DFT results

Q: What does HSE06 give for Fr3SbTe3 (space group Pnma)?
A: The theoretical bandgap is 1.8 eV.

Task: estimate the r2SCAN result for trigonal barium zincate(01-12) surface (space group P3121).
Answer: NH3 adsorption energy (r2SCAN) -0.74 eV

Task: estimate the r2SCAN+rVV10 result for Bi12TaO20 (space group I23).
Answer: magnetic moment 0.0 μB/atom

Task: estimate the HSE06 result for monoclinic Hf4O10Te (space group P21).
Answer: theoretical min. direct gap 4.46 eV

Task: estimate the r2SCAN result for monoclinic Ti6Pd2Cu2La2Sr13O35 (space group Cm).
Answer: E_form -2.9 eV/atom

Q: What does r2SCAN give for rhombohedral Nb4Ir4Sr7NaO24 (space group R3) (remark: the magnetic order is undecided)?
A: The largest site-resolved magnetic moment is 0.12 Bohr magnetons, the μ0M is 0.02 T, the absolute spin polarisation at the Fermi level is 62 % and the energy of the lowest non-ferromagnetic order relative to the ferromagnetic state is 3 meV per magnetic atom.

Task: estimate the r2SCAN result for cubic Cu2ScY (space group Fm-3m).
Answer: r.m.s. velocity on the Fermi surface 5.53 10⁵ m/s, ωp (E ∥ a) 4.93 eV, ħω_p,b 4.93 eV and c-axis plasma frequency 4.93 eV

Q: What does r2SCAN give for BeGeAs2 (space group Pna21)?
A: The magnetic moment is 0.0 μB/atom.

Task: estimate the r2SCAN result for tetragonal MnIr2Si (space group I4/mmm).
Answer: crystallographic density Dx 14.52 g/cm3, decomposition energy (negative if stable) 80 meV per atom, cohesive energy of the solid 6.06 eV/atom and DOS(EF) 0.28 per eV per atom

Q: What does r2SCAN+rVV10 give for monoclinic CsSeS3 (space group C2)?
A: The E_form is -0.5 eV/atom.

Q: What does r2SCAN+U+rVV10 give for monoclinic V2SrF12 (space group P21)?
A: The energy barrier for interlayer sliding is 1.12 meV/Å² and the barrier height for layer gliding (at the higher-barrier gap where there are two) is 1.12 meV/Å².

Q: What does r2SCAN give for orthorhombic PtY2(1 1 2) surface (space group Pnma)?
A: The γ_surf is 1.2 J/m^2.

Q: What does HSE06 give for cubic TiPb3Ba4O12 (space group Im-3m)?
A: The magnetic moment is 0.0 μB/atom.

Task: estimate the r2SCAN result for tetragonal ZrGeTe(0 0 1) surface (space group P4/nmm).
Answer: γ_surf 0.1 J/m^2

As measured, MgTe (P63mc) has a volume of 33.00 Å³/atom (diffraction).
Q: What does r2SCAN+rVV10 give for NiAs-type MgTe (space group P63/mmc)?
A: The volume per atom is 26 Å³ per atom.

Task: estimate the r2SCAN+rVV10 result for monoclinic GeTa2O6 (space group C2/c) (temperature: 1200, phases: crystal).
Answer: mean atomic volume of the crystalline phase from first-principles MD at 1200 K 12.93 Å³ per atom